DFT results

crystal; space group; system; method; remark; result; observed
lanthanum yttrium antimonide (La5YSb6); C2/m; (010) surface, 6.8 Å film; DFT-r2SCAN; doubtful; density of electronic states g(E) within roughly 0.2 eV on either side of the Fermi level 0.424 states/eV per atom; -
intermetallic PdNi6; R-3m; -; MACE-MPA-0 (machine-learned potential); -; formation energy per atom 0.06 eV per atom; -
Sc4InSeS2; P2/m; -; HISS; -; mean atomic volume 19.9 Å³/atom; -
vanadium iridium selenide (VIr2Se6); C2/m; -; DFT-r2SCAN; -; "mass density 8.524 g/cm3; mean nearest-neighbour (NN) spacing 2.458 Å; a-axis lattice constant 18.55 Å; lattice parameter b 3.664 Å; c lattice constant 5.211 Å; lattice angle β of the conventional cell 90.75 °"; -
intermetallic AgCu2Al; Pmmn; -; r²SCAN+SOC; -; density of electronic states g(E) within roughly 0.2 eV on either side of the Fermi level 0.316 states/eV per atom; -
iron iridium boride (FeIrB); Fdd2; neutral B vacancy defect (VB), 24-atom cell; PBEsol+DMFT; -; "max. long-lived d moment (PM state) 2.643 μB; maximum short-time (τ = 0) d-shell moment 2.841 μB"; -
Au8Zn2Sn; C2/m; (100) surface, 14.1 Å film; optB88-vdW; -; WF 5.01 eV; -
intermetallic MgLaAu4Zn2; R-3m; Li incorporated on the Mg sublattice (LiMg), 1 in 4; SevenNet-l3i5 (machine-learned potential); -; substitution energy -0.01 eV; -
MoSiGe; I4mm; -; DFT-r2SCAN; -; calculated band gap E_g 0.00 eV; -
hafnium titanium nitride (Hf2TiN3); P21/m; (100) surface, 16.2 Å film; DFT-HSE06; -; calculated band gap E_g 0.00 eV; -
ZrP2O7 (001); Pnnm; 5.4 Å film; DFT-r2SCAN; -; EA 4.72 eV; -
Cu2SiTe3; Imm2; (100) surface, 8.4 Å film; DFT-r2SCAN; -; density of electronic states g(E) within roughly 0.2 eV on either side of the Fermi level 0.160 states/eV per atom; -
intermetallic Ru3PtNi2 (100); Pmma; 7.4 Å film; DFT-PBEsol; -; density of electronic states g(E) within roughly 0.2 eV on either side of the Fermi level 1.704 states/eV per atom; -
K2Mg2Si2O7 (10-10); P-31m; 4.4 Å film; SOGGA; doubtful: it includes the strain energy of another functional's geometry; γ_surf 0.89 J/m²; -
intermetallic Hf2NiCu3Al2; P3m1; Zr incorporated on the Hf sublattice (ZrHf) (14-fold site), 1 in 8; DFT-HSE06; -; substitution energy -0.12 eV; -
Pd (0001); R-3m; 4.5 Å film; PET-OMat-S (machine-learned potential); -; γ_surf 1.27 J/m²; Pd (fcc, Fm-3m): mean surface energy = 2.1 J/m²
Zr2PdAu; P4/mmm; neutral Au vacancy, 32-atom cell; DFT-HSE06; -; density of electronic states g(E) within roughly 0.4 eV on either side of the Fermi level 0.856 states/eV per atom; -
Sc2Si2O7; P21/c; -; rigid-ion Morse (force field); -; mean atomic volume 11.5 Å³/atom; Sc2Si2O7 (C2/m): volume = 11.47 Å³/atom (diffraction)
ordered Cs0.75Rb0.25Br; I4/mmm; neutral O at an interstitial site (O_{i}), 32-atom cell; DFT-HSE06; -; "calculated largest eigenvalue gap in the neighborhood of the Fermi level 4.476 eV; calculated highest occupied to lowest unoccupied eigenvalue gap 4.476 eV"; -
ordered Mg0.25Hg0.5Zn0.25S (11-20); R3m; 10.1 Å film; DFT-HSE06; -; EA 4.10 eV; -
L12 PdCu3; Pm-3m; Ta incorporated on the Pd sublattice (TaPd), 1 in 8; PBEsol+DMFT; -; "max. long-lived d moment (PM state) 0.000 μB; maximum short-time (τ = 0) d-shell moment 0.580 μB"; -
YCo2BGe; I4mm; -; MACE-MPA-0 (machine-learned potential); -; mean atomic volume 13.7 Å³/atom; -
intermetallic CaAgPb2; P4/nmm; -; DFT-HSE06; -; calculated band gap E_g 0.00 eV; -
calcium copper fluoride (Ca2CuF8); C2/m; (100) surface, 13.3 Å film; PBEsol+D3(BJ); -; net magnetization 0.09 μB/atom; -